Calculated properties

compound  symmetry  system  theory  result  observed
MgCu2Zn10  P-1, no. 2  neutral missing Zn atom (14-fold site), 26-site supercell  HISS  electronic density of states near the Fermi level (within about 0.4 eV) 0.230 states/eV per atom  -
Ta2V3W  R-3m, no. 166  neutral Ta-on-vanadium antisite defect, 24-site supercell  DFT (PBEsol)  electronic density of states near the Fermi level (within about 0.4 eV) 0.689 states/eV per atom  -
Ta3WO6  R3, no. 146  -  HSE12  electronic density of states near the Fermi level (within about 0.4 eV) 0.342 states/eV per atom  -
V3S4  P63/m  Br substituting for S (4-fold site), 12.5% Br  SCAN+rVV10  electronic density of states near the Fermi level (within about 0.4 eV) 0.398 states/eV per atom  -
Mg2Sc2RhAg3  I4/mmm, no. 139  -  DFT (PBEsol)  electronic density of states near the Fermi level (within about 0.4 eV) 0.594 states/eV per atom; E_mix (ref. Sc4RhAg3 and Mg4RhAg3, both P4/mmm) -17.70 meV atom⁻¹  -
La2Pt4AlGe3  P-4m2  Ba substituting for La, 1 in 8  r²SCAN+SOC  electronic density of states near the Fermi level (within about 0.4 eV) 0.514 states/eV per atom  -
CoNiB  Fdd2, no. 43  Fe incorporated on the Co sublattice, 1 of 8 replaced  HSE03  electronic density of states near the Fermi level (within about 0.4 eV) 0.292 states/eV per atom; near-EF spin polarization -1.42 %; M_tot per cell 9.025 μ_B; largest local spin magnetic moment μ_spin 2.858 μ_B  -
YRh2NiB  P2/m  C substituting for B, 1 in 6  r²SCAN+rVV10  electronic density of states near the Fermi level (within about 0.4 eV) 0.288 states/eV per atom  -
CaPt3P  C2/m, no. 12  neutral missing Ca atom, 30-site supercell  r²SCAN+SOC  electronic density of states near the Fermi level (within about 0.4 eV) 0.385 states/eV per atom  -
Mn3SnC  Pm-3m, no. 221  -  DFT (r2SCAN)  electronic density of states near the Fermi level (within about 0.4 eV) 0.579 states/eV per atom; near-EF spin polarization -28.75 %; largest local spin magnetic moment μ_spin 3.455 μ_B  ordered moment = 2.4 μB (cubic antiperovskite, powder, for Mn, neutron diffraction)
Zr4N3  P-1, no. 2  C incorporated on the N sublattice (site 1 of 2), 1 of 12 replaced  r²SCAN+D3(BJ)-ATM  electronic density of states near the Fermi level (within about 0.4 eV) 0.355 states/eV per atom  -
AgCuIn4  Fmmm, no. 69  -  DFT (PBEsol)  electronic density of states near the Fermi level (within about 0.4 eV) 0.350 states/eV per atom  -